WMoS₂Se₂ (P6̄m2) / PBE+D3(BJ) / atomic volume 18.5 Å³/atom
MnGeO₃ (R3c), at 2.5 GPa / rigid-ion Morse (force field) (remark: not the ground state; doubtful) / atomic volume 9.8 Å³/atom [experiment: MnGeO3 (Pbca) at ambient pressure: volume = 12.07 Å³/atom (diffraction)]
Zr₄C₃N (R3̄m) / LAK / atomic volume 13.1 Å³/atom
Al₄B₄N₅As₃ (P3m1) / WC / atomic volume 11.5 Å³/atom
Ag2CO3 (P21/m) / PET-OMAD-S+D3(BJ) (machine-learned potential) / atomic volume 11.7 Å³/atom [experiment: volume = 12.57 Å³/atom (diffraction)]
La₄InSnGe₄ (P4/m) / SevenNet-0 (machine-learned potential) / atomic volume 26.7 Å³/atom
GaAlSb2 (R3m) / PET-OMAD-S+D3(BJ) (machine-learned potential) / atomic volume 27.9 Å³/atom
SnSSe (P3̄m1) / vdW-DF-cx / atomic volume 24.8 Å³/atom